Calculated properties

AlF₃ (aluminum fluoride) [Im3̄] by r²SCAN -> elastic shear modulus 70.7 GPa, Young modulus 148 GPa, Poisson coefficient 0.05, crystal density 3.16 g/cm^3, incompressibility K 54.5 GPa, elastic anisotropy (universal index) 0.34 [observed: AlF3 (R-3c): bulk modulus 53.06 GPa (powder, 295 K, diamond-anvil X-ray diffraction); AlF3 (trigonal, R-3c): density 3.1 g/cm³]
C20H18Br4Cl2I2N2O2 [P-1] by r2SCAN+rVV10 -> me* 7.30 m0